{"formula": "Ti2HfVO8", "sg": "Pm", "xc": "PBE", "highest spin moment of any atom [μ_B]": 0.900, "TiVO4–TiHfO4 mixing energy (Pmn21 endmembers as reference) [meV atom⁻¹]": 5.685}
{"formula": "TlInS2-III (11-20)", "case": "3.8 Å thick", "xc": "LDA", "ionization energy [eV]": 5.85}
{"formula": "θ-TaN (11-20)", "sg": "P-6m2", "case": "8.8 Å thick", "xc": "PBE", "E_vac − E_F [eV]": 4.44, "experiment": "TaN (phase not stated): work function = 4.3 eV (film, approximate, gate metal)"}
{"formula": "ScSbSe2Te", "sg": "R3m", "case": "Br_Se (6-fold site), site fraction 1/14", "xc": "PBE+D3(BJ)", "cell length a [angstrom]": 3.984, "length of lattice vector c [angstrom]": 28.73, "mean dopant-site bond length (CN = 6) [angstrom]": 3.065, "change in cell volume per atom [%]": 0.358}
{"formula": "ordered W0.375Mo0.625N", "sg": "Cm", "case": "neutral V_N (site 3 of 6), pure-element reservoirs, 32-atom supercell", "xc": "PET-OMAD-S (machine-learned potential)", "energy of formation [eV]": 2.18}
{"formula": "InBN2", "sg": "Cm", "xc": "HSE06@PBE", "calculated band-gap energy [eV]": 1.34}
{"formula": "C54 TiSi2 (001)", "case": "12.8 Å thick", "xc": "PBEsol", "E_vac − E_F [eV]": 3.71, "experiment": "TiSi2 (Fddd): work function = 3.95 eV"}
{"formula": "InGaSbAs", "sg": "R3m", "case": "Pb_In, site fraction 1/7", "xc": "r2SCAN", "remark": "doubtful", "near-Fermi-level density of states (DOS, window half-width ≈ 0.4 eV) [states/eV per atom]": 0.174}
{"formula": "1T-PtSe2", "case": "P_Se, site fraction 1/18", "xc": "GFN1-xTB (tight binding)", "near-Fermi-level density of states (DOS, window half-width ≈ 0.4 eV) [states/eV per atom]": 0.343}
{"formula": "ordered Zr0.5Ti0.5N", "sg": "Cmmm", "case": "Sn_Ti (site 2 of 2), 12.5% Sn doping", "xc": "r2SCAN", "near-Fermi-level density of states (DOS, window half-width ≈ 0.4 eV) [states/eV per atom]": 0.383}
{"formula": "Ga2Al2SiO8", "sg": "C2/m", "xc": "PBE", "cell length a [angstrom]": 12.14, "lattice parameter b [angstrom]": 2.919, "length of lattice vector c [angstrom]": 9.272, "mass density [g cm⁻³]": 4.370, "average nearest-neighbor distance ⟨d_NN⟩ [angstrom]": 1.832, "conventional unit cell angle β [degrees]": 126.1}
{"formula": "FePtNi", "sg": "P3m1", "case": "(11-20) surface, 6.6 Å film", "xc": "PBEsol", "E_vac − E_F [eV]": 4.73}
{"formula": "L21-TiNi2Al (110)", "case": "6.3 Å thick", "xc": "PBE", "near-Fermi-level density of states (DOS, window half-width ≈ 0.2 eV) [states/eV per atom]": 0.639}
{"formula": "Ir3TeSe5", "sg": "Cm", "xc": "PET-MAD-S 1.6 (machine-learned potential)", "speed of sound (shear waves, polycrystal) [km/s]": 2.190, "Θ_D (elastic) [K]": 265.3}
{"formula": "AgCo3", "sg": "Pm-3m", "xc": "PET-OMat-S (machine-learned potential)", "formation energy per atom [eV atom⁻¹]": 0.35}
{"formula": "AlGa2N3", "sg": "Cmc21", "case": "O substituting for N (next to 2 Al and 2 Ga), 16.7% O", "xc": "PBEsol", "cell length a [angstrom]": 9.463, "lattice parameter b [angstrom]": 5.554, "length of lattice vector c [angstrom]": 5.189, "mean dopant-site bond length (CN = 4) [angstrom]": 2.011, "change in cell volume per atom [%]": 2.752}
{"formula": "Sc2Ni2SnTe", "sg": "R3m", "case": "(11-20) surface, 6.4 Å film", "xc": "PBEsol", "average nearest-neighbor distance ⟨d_NN⟩ [angstrom]": 2.538, "extent of the slab's atomic coordinates along the surface normal [angstrom]": 4.613, "shortest interatomic distance d_min [angstrom]": 2.460}
{"formula": "beta-Ga2O3", "sg": "C2/m", "case": "(100) surface, 12.1 Å film", "xc": "HSE06@PBE", "calculated band-gap energy [eV]": 3.66, "experiment": "bulk Ga2O3 (β, C2/m): optical gap = 4.7 eV (single crystal, (100) face, UV transmission)"}
{"formula": "BaBiO2Cl (100)", "sg": "Cmcm", "case": "8.7 Å thick", "xc": "r2SCAN+D3(BJ)", "specific surface energy [J/m^2]": 1.09}
{"formula": "GaAl3As3Bi (11-20)", "sg": "R3m", "case": "6.2 Å thick", "xc": "HSE06", "electron affinity [eV]": 4.68}
{"formula": "ordered Hf0.5Zr0.5O2 (010)", "sg": "Pmmn", "case": "5.4 Å thick", "xc": "HSE06@PBE", "calculated smallest valence-to-conduction band gap at the same k-point [eV]": 4.393}
{"formula": "PbSnSTe", "sg": "R3m", "xc": "PBE", "cell volume per atom [Å³ per atom]": 30.1}
{"formula": "RuTe2", "case": "(010) film, ~13 Å thick", "xc": "rev-vdW-DF2", "calculated band-gap energy [eV]": 0.00}
{"formula": "ordered Ta0.2Nb0.8N", "sg": "Amm2", "case": "C_N (site 3 of 5), 20% C doping", "xc": "LAK", "near-Fermi-level density of states (DOS, window half-width ≈ 0.4 eV) [states/eV per atom]": 0.327}
{"formula": "Mg2ZnCd3O6", "sg": "Cm", "xc": "PBEsol", "electron band mass [m₀]": 0.15}
{"formula": "NaAuF4", "sg": "I4/mcm", "case": "Sn substituting for Au, 1 in 4", "xc": "HSE06@PBE", "calculated E_gap (HOMO-LUMO) [eV]": 2.567, "net spin magnetic moment per cell [μ_B]": 1, "highest spin moment of any atom [μ_B]": 0.585}
{"formula": "MgSiN2 (11-20)", "sg": "R3m", "case": "7.7 Å thick", "xc": "HSE06@PBE", "calculated smallest valence-to-conduction band gap at the same k-point [eV]": 2.790, "experiment": "MgSiN2 (Pna21): smallest direct gap = 6.35 eV (film, optical transmittance)"}
{"formula": "RhO2", "sg": "P42/mnm", "case": "F substituting for O, 25% F", "xc": "r2SCAN", "cell length a [angstrom]": 4.594, "length of lattice vector c [angstrom]": 3.097, "mean dopant-site bond length (CN = 3) [angstrom]": 2.100, "change in cell volume per atom [%]": 4.831}
{"formula": "ZrSnTe4", "sg": "P-3m1", "case": "Sb_Sn, site fraction 1/4", "xc": "PBE+D3(BJ)", "cell length a [angstrom]": 3.990, "length of lattice vector c [angstrom]": 13.00, "mean dopant-site bond length (CN = 6) [angstrom]": 2.971, "change in cell volume per atom [%]": -0.099}
{"formula": "ordered AlAs0.25P0.75", "sg": "P-43m", "xc": "PBE", "Vickers hardness (empirical model) [GPa]": 6.837, "polycrystalline longitudinal elastic wave velocity v_l [km/s]": 7.228, "speed of sound (shear waves, polycrystal) [km/s]": 4.123, "Θ_D (elastic) [K]": 490.7}
{"formula": "L12 TiCo3", "sg": "Pm-3m", "case": "(111) surface, 6.1 Å film", "xc": "PBE", "total magnetic moment per atom [μ_B/atom]": 0.75}
{"formula": "Si", "sg": "Ia-3", "case": "(110) surface, 9.4 Å film, hydrogen-capped", "xc": "PBE", "ionization energy [eV]": 4.53}